Simulation summary

| crystal | space group | system | functional | remark | result | observed |
|---|---|---|---|---|---|---|
| ordered SrZr0.5Ti0.5O3 | No. 225 | uniaxial strain ε = +2% along [111] | PBEsol | - | strain energy 3.323 meV atom⁻¹; uniaxial normal stress (compression negative) 4.162 GPa | - |
| ordered Cd0.5Zn0.5Se | No. 160 | - | HSE06@PBE | - | calculated bandgap energy 1.69 eV | Cd0.5Zn0.5Se (alloy, F-43m): band gap = 2.1 eV (experimental value quoted from Adachi's 2009 compilation) |
| ordered GaP0.25As0.75 | No. 7 | - | PBEsol | - | hole eff. mass (directional harmonic avg.) 0.107 m_0 | - |
| Nb2TaGeO8 | No. 25 | - | PBEsol | - | volume 10.5 Å3/atom | - |
| cubic perovskite CaMoO3 | - | - | vdW-DF | - | calculated bandgap energy 0.00 eV | - |
| cubic LaCrO3 | - | - | PBE | not the ground state | magnetic moment per atom 0.60 μ_B/atom | - |
| Ti4CoAlN2 (titanium cobalt aluminum nitride) | No. 187 | P = 1.5 GPa | r2SCAN | - | a-axis lattice constant 2.944 Å; unit-cell edge length c 13.02 Å; density ρ 5.189 g/cm³; avg. NN distance r_NN 2.225 Å; minimum distance from N to its nearest neighbors 2.070 Å; largest N–ligand distance in the first coordination shell 2.092 Å | - |
| ordered In0.75Ga0.25As | No. 215 | uniaxial strain ε = +1.6% along [111] | MACE-MPA-0 (machine-learned potential) | - | volume 28.5 Å3/atom | - |
| wurtzite CdTe | No. 186 | (11-20) in-plane biaxial strain of +2%, no out-of-plane cell relaxation | r2SCAN+D3(BJ) | - | calculated bandgap energy 1.10 eV | CdTe (P63mc): band gap = 1.47 eV (film, UV-Vis absorption) |
| InOCl | - | two-dimensional (2D) nanosheet | HSE06 | - | VBM depth below vacuum 8.73 eV | - |
| GaAl3PAs3 | R3m | +2% biaxial strain in the (0001) plane, other dimensions held | PET-MAD-S 1.6 (machine-learned potential) | - | strain energy 9.408 meV atom⁻¹; average in-plane normal stress (+ tensile, − compressive) 3.233 GPa | - |
| Mn6ZnGaC2 (manganese zinc gallium carbide) | No. 123 | - | PBE | - | density of states N(E) averaged over approximately E_F ± 0.2 eV 0.807 states/eV per atom; spin polarization near the Fermi level -42.65 %; maximum site-projected spin moment 2.196 Bohr magnetons | - |